Simulation summary

Calculations on rhombohedral AlGaO3 (R3m) (+2% (0001) biaxial strain) with DFT (PBEsol) yield an εzz (z normal to the (0001) plane) of -1.198 %.
Calculations on cubic HgCuPt2 (Fm-3m) with DFT (PBEsol) yield a density of states within about 0.2 eV of the Fermi energy of 0.251 states/eV per atom and a ⟨vF⟩ of 7.801 10⁵ m/s.
With HSE06+D4, we obtain for a 2D sheet of Bi2Te3 (biaxial strain ε∥ = +0.75%) an electron affinity of 4.51 eV.
Calculations on Ga2SeS (R3m) with PBEsol+D3(BJ) yield a ΔHf of -0.62 eV atom⁻¹.
Measurements on unstrained RuTa (P4/mmm) find a volume of 15.96 Å³/atom (diffraction). With PET-OMAD-S (machine-learned potential), we obtain for β′-RuTa (+1.2% [100] uniaxial strain) an average volume per atom of 15.5 Å³ per atom.
With WC, we obtain for cubic CrH2 (Fm-3m) (remark: not the ground state) a net spin moment of 0.19 μB/atom.
In experiments on unstrained CoSrO3 (cubic perovskite, Pm-3m), the saturation moment per atom is 0.5 μB. With SCAN, we obtain for cubic perovskite CoSrO3 (Pm-3m) (-2.4% biaxial strain in (001), no Poisson relaxation) a net spin moment of 0.53 μB/atom.
Calculations on rhombohedral Ru11W (R32) with GFN1-xTB (tight binding) yield an elastic stiffness c44 of 134.4 GPa.
Calculations on rhombohedral Cu3K3As2 (R-3m) (+3% (0001) biaxial strain) with GLLB-SC yield an electron band mass of 0.52 m_0.
With SevenNet-l3i5 (machine-learned potential), we obtain for cubic GeTi2SnO6 (Fm-3m) a lowest optical phonon frequency at Γ (imaginary shown as negative) of -261.6 cm-1.
Calculations on SrZn2Sb2 (P-3m1) with DFT (PBE) yield a density of states within about 0.2 eV of the Fermi energy of 0.040 states/eV per atom.
Calculations on GeSc2Se2Te2 (R3m) (+3% biaxial strain in the (0001) plane, other dimensions held) with DFT-LDA yield a density of states within about 0.2 eV of the Fermi energy of 0.233 states/eV per atom.
Calculations on orthorhombic ZrHf2GeS8 (Pmm2) (at 4.5 GPa) with HSEsol (remark: doubtful: the step to a band edge, which was taken from another method's bands, may not hold here) yield a calculated VBM–CBM gap of 0.00 eV.
With RPBE, we obtain for a sheet of ZrTiSe4 (-1% biaxial strain in its plane) a strain-induced change in total energy of 1.714 meV/atom and a mean in-plane 2D stress (positive = tensile) of -0.589 N/m.
With DFT (PBEsol), we obtain for rhombohedral InScN2 (R-3m) (+4.5% [1-100] uniaxial strain) an average volume per atom of 12.3 Å³ per atom.
With LAK, we obtain for monoclinic H12CrAs4Cl2I (C2/m) (remark: doubtful: it includes the strain energy of another functional's geometry) a ΔHf of -0.20 eV atom⁻¹.